First-principles data

SrSnO3 in P63/mmc
functional: PBE+D3(BJ)
formation enthalpy: -1.88 eV per atom

RbKCa2F6 in Fm-3m
functional: SevenNet-l3i5 (machine-learned potential)
modulus of rigidity (Hill average): 26.46 GPa
Young's modulus (Voigt–Reuss–Hill average): 66.60 GPa
elastic stiffness coefficient c11: 100.6 GPa
elastic stiffness coefficient c12: 18.67 GPa
elastic stiffness coefficient c44: 19.61 GPa
νH: 0.259

MoSeTe, 2D form
functional: DFT (r2SCAN)
remark: doubtful
electron affinity: 3.41 eV

Ni2Pd4Ge2Si in Pm
functional: DFT-PBE
density of states within about 0.2 eV of the Fermi energy: 0.252 states/eV per atom

Al2PAs in R3m
functional: GFN1-xTB (tight binding)
modulus of rigidity (Hill average): 33.59 GPa
Young's modulus (Voigt–Reuss–Hill average): 86.64 GPa
elastic stiffness coefficient c11: 122.1 GPa
elastic stiffness coefficient c12: 47.34 GPa
elastic stiffness coefficient c13: 38.04 GPa
elastic stiffness coefficient c33: 127.5 GPa

B1 potassium fluoride
functional: GW (G₀W₀@PBE)
calculated smallest direct gap: 9.789 eV
experimental value: band gap 10.7 eV (rocksalt)

Mn2TeO6 in P42/mnm
functional: PBE+U
cell volume per atom: 11.4 Å3/atom

Ta2O5 (tantala) in I4/mmm, at p = 2.5 GPa
functional: MACE-MPA-0 (machine-learned potential)
cell volume per atom: 18.6 Å3/atom
experimental value: Ta2O5 (Pmmm) at ambient pressure: volume 12.73 Å³/atom (diffraction)

ordered In0.5Ga0.5S0.5Se0.5 in P3m1, biaxial ε∥ = -2.4%, (0001) plane
functional: PBE+D3(BJ)
elastic strain energy: 9.388 meV/atom
average in-plane normal stress (+ tensile, − compressive): -2.560 GPa

BiScO3 in Pnma
functional: hybrid DFT (HSE06)
calculated energy band gap: 3.96 eV

K6MnO4 in P63mc, spins ferromagnetic
functional: PBE+U
largest atomic spin magnetic moment: 4.412 Bohr magnetons

ZrPtS4, 2D form, in-plane uniaxial ε = -2%, ⊥ shortest lattice translation
functional: SevenNet-0 (machine-learned potential)
lowest ω_opt(Γ) (< 0 if imaginary): 42.56 cm-1

Ta4Al3Ru in Im-3m
functional: optB86b-vdW
cell volume per atom: 16.3 Å3/atom

Li3Ga in Fm-3m, on the lattice of Li3Ag
functional: DFT (LDA)
elastic stiffness coefficient c44: 33.78 GPa
νH: 0.228
longitudinal acoustic velocity (polycrystalline average): 4.596 km/s
transverse sound velocity vt of the polycrystalline aggregate: 2.729 km/s
Debye temperature (elastic): 363.7 K

LiAgTaNbO6 in R3, -1% uniaxial strain along [1-100]
functional: PET-MAD-S 1.6 (machine-learned potential)
elastic strain energy: 0.604 meV/atom
axial stress under uniaxial loading (tensile positive): -1.710 GPa

C3Si5 in P3m1
functional: DFT (LDA)
remark: doubtful: it includes the strain energy of another functional's geometry
formation enthalpy: 0.22 eV per atom

LiInBr2I2 in P2/m
functional: MACE-MPA-0+D3(BJ) (machine-learned potential)
cell volume per atom: 30.3 Å3/atom

CsGdW2O8 in C2/c
functional: PBE+U
largest atomic spin magnetic moment: 6.840 Bohr magnetons

TiO2 (titania) in P4_2/nmc
functional: DFT (LDA)
remark: without LO-TO splitting
highest optical phonon frequency at Γ: 701 cm-1
experimental value: TiO2 (rutile, P42/mnm): highest zone-centre phonon 826 cm⁻¹ (Raman-active B2g mode)

ordered GaSe0.75S0.25 in P3m1
functional: PBE+D3(BJ)
calculated energy band gap: 0.97 eV

chalcopyrite BeSnP2
functional: DFT-PBEsol
calculated energy band gap: 0.79 eV

PtPdNi2Si4 in Pm, +2.25% uniaxial strain along [010], other dimensions held
functional: DFT-PBEsol
density of states within about 0.2 eV of the Fermi energy: 0.242 states/eV per atom
elastic strain energy: 4.470 meV/atom
axial stress under uniaxial loading (tensile positive): 5.174 GPa

PbTiO3 (PTO) in R3m
functional: SevenNet-l3i5 (machine-learned potential)
cell volume per atom: 13.0 Å3/atom
experimental value: PbTiO3 (P4mm): volume 12.68 Å³/atom (298 K, diffraction)

FePt (iron platinum) in R-3m
functional: DFT-PBEsol
cell volume per atom: 13.6 Å3/atom
experimental value: FePt (P4/mmm): volume 13.70 Å³/atom (diffraction)

NaBr (sodium bromide) in Fm-3m, keeping the AgBr lattice
functional: DFT-PBEsol
elastic stiffness coefficient c44: 9.81 GPa
νH: 0.309
longitudinal acoustic velocity (polycrystalline average): 4.035 km/s
transverse sound velocity vt of the polycrystalline aggregate: 2.120 km/s
Debye temperature (elastic): 248.4 K
experimental value: unstrained NaBr (Fm-3m): Poisson's ratio 0.27 (single crystal, 300 K, isotropic average of handbook single-crystal elastic constants); unstrained NaBr (NaCl structure, Fm-3m): transverse speed of sound 1.912 km/s (polycrystal, derived from elastic constants and density, VRH average), Debye temperature 224 K (298 K, from elastic constants); unstrained NaBr (rock salt, Fm-3m): longitudinal speed of sound 3.33 km/s (300 K, Hill average of single-crystal elastic constants, ultrasonic pulse); unstrained NaBr (rock-salt, Fm-3m): C44 9.7 GPa (single crystal, 293 K)

ordered Sn0.25Si0.75 in P3m1, +4.5% shear deformation between [11-20] and [0001]
functional: PET-OMAD-S (machine-learned potential)
elastic strain energy: 4.174 meV/atom
stress in shear: 1.215 GPa

ordered Zr0.5Ti0.5Si in Pmc2_1, (001) in-plane biaxial strain of +2.4%, no out-of-plane cell relaxation
functional: DFT-PBEsol
density of states within about 0.2 eV of the Fermi energy: 0.310 states/eV per atom
elastic strain energy: 19.53 meV/atom
average in-plane normal stress (+ tensile, − compressive): 7.860 GPa

B2PN, 2D form
functional: HSE03
calculated smallest direct gap: 2.566 eV

CsLuSn2O6 in I-42m
functional: SevenNet-l3i5 (machine-learned potential)
remark: without LO-TO splitting
highest optical phonon frequency at Γ: 638 cm-1

BiTiO3 in Pm-3m
functional: PET-OMat-S (machine-learned potential)
modulus of rigidity (Hill average): 57.75 GPa
Young's modulus (Voigt–Reuss–Hill average): 156.4 GPa
elastic stiffness coefficient c11: 286.0 GPa
elastic stiffness coefficient c12: 126.0 GPa
elastic stiffness coefficient c44: 46.32 GPa
νH: 0.355

ordered Ga0.25Al0.75N in Pm, biaxial ε∥ = +2.25%, (001) plane
functional: HSE06@PBE
calculated energy band gap: 4.52 eV
experimental value: Ga0.25Al0.75N (alloy, wurtzite, P63mc): band gap 5.25 eV (film, 300 K, deep-UV photoluminescence)

ordered Hf0.5Zr0.5S2 in P-3m1, uniaxially strained by -2.4% along [1-100], zero transverse strain
functional: PET-OMat-S+D3(BJ) (machine-learned potential)
elastic strain energy: 5.269 meV/atom
axial stress under uniaxial loading (tensile positive): -3.425 GPa